Calculated properties

- ordered Cd$_{0.75}$Zn$_{0.25}$S in No. 6, neutral interstitial Cu atom, 32-atom supercell: PBEsol calculated widest gap near the Fermi level 0.846 eV, calculated gap between filled and empty levels 0.000 eV
- Ge$_{8}$SSe$_{6}$Te in No. 6: rVV10 calculated widest gap near the Fermi level 0.733 eV, calculated gap between filled and empty levels 0.733 eV
- open-framework Si (Si24) in Cmcm, W substituting for Si (site 2 of 3), 1 in 36: BEEF-vdW calculated widest gap near the Fermi level 0.370 eV, calculated gap between filled and empty levels 0.370 eV; vs expt.: undoped Si (Si24, Cmcm): band gap 1.35 eV (quasi-direct)
- Ca3UO6 in R-3, Sc substituting for Ca, 1 in 12: HSE06 calculated widest gap near the Fermi level 1.957 eV, calculated gap between filled and empty levels 1.081 eV, net spin moment of the cell 1 μB, largest spin moment on one atom 1.064 μB
- tristrontium silicate (Sr$_{3}$SiO$_{5}$) in No. 130, H dopant on an O site (5-fold site), substituted fraction x = 1/20: LDA (remark: doubtful: the moment doesn't fit the electron count, so bands are partly filled on this k-mesh) calculated widest gap near the Fermi level 3.483 eV, calculated gap between filled and empty levels 0.000 eV
- Ba2ScTaO6 in P4/mmm, neutral Sc-on-Ta antisite, 40-atom cell: HSE06 calculated widest gap near the Fermi level 3.989 eV, calculated gap between filled and empty levels 0.406 eV, net spin moment of the cell 2 μB, largest spin moment on one atom 0.236 μB; vs expt.: undoped Ba2ScTaO6 (Fm-3m): band gap 4.66 eV (powder, diffuse reflectance)
- 3R-silver aluminate: HISS calculated widest gap near the Fermi level 3.673 eV, calculated gap between filled and empty levels 3.673 eV; vs expt.: optical gap 3.6 eV (powder, diffuse reflectance)
- Ge3N4 in P31c, Be substituting for Ge (site 2 of 2), 1 in 12: PBEsol (remark: doubtful: the moment doesn't fit the electron count, so bands are partly filled on this k-mesh) calculated widest gap near the Fermi level 2.198 eV, calculated gap between filled and empty levels 0.000 eV
- Ge$_{5}$Si$_{7}$ in No. 115, neutral Ge-on-Si antisite defect (site 2 of 4), 48-atom supercell: HSE06 calculated widest gap near the Fermi level 0.976 eV, calculated gap between filled and empty levels 0.976 eV
- GST124 (GeSb$_{2}$Te$_{4}$) in No. 160: B1WC (remark: doubtful) calculated widest gap near the Fermi level 0.676 eV, calculated gap between filled and empty levels 0.676 eV
- wolframite-type ScNbO4 in P2/c: DD-r2SCANH calculated widest gap near the Fermi level 5.865 eV, calculated gap between filled and empty levels 5.865 eV; vs expt.: band gap 4.8 eV (monoclinic wolframite-type, powder, UV-vis diffuse reflectance)
- scandium aluminum oxide (Sc$_{3}$AlO$_{6}$) in No. 12, Ti dopant on a Sc site (5-fold site), substituted fraction x = 1/12: HISS calculated widest gap near the Fermi level 4.384 eV, calculated gap between filled and empty levels 4.384 eV, net spin moment of the cell 1 μB, largest spin moment on one atom 0.740 μB
- KTlTeSe$_{4}$ in No. 8, neutral K vacancy defect, 28-atom supercell: HSE06 calculated widest gap near the Fermi level 1.245 eV, calculated gap between filled and empty levels 0.000 eV
- Ga4Se3S in P-6m2, neutral Se vacancy (site 1 of 3), 48-atom cell: GW (G0W0 from r2SCAN) calculated widest gap near the Fermi level 1.291 eV, calculated gap between filled and empty levels 1.291 eV
- magnesium mercury zinc sulfide (Mg$_{2}$Hg$_{2}$ZnS$_{5}$) in No. 8, neutral Hg-on-S antisite defect (next to 1 Hg and 3 Mg), 30-atom supercell: PBEsol calculated widest gap near the Fermi level 0.714 eV, calculated gap between filled and empty levels 0.714 eV
- NaLi2CrO4 in I-42m, neutral Li-on-Cr antisite, 32-atom cell: r2SCAN (remark: doubtful: the moment doesn't fit the electron count, so bands are partly filled on this k-mesh) calculated widest gap near the Fermi level 0.509 eV, calculated gap between filled and empty levels 0.000 eV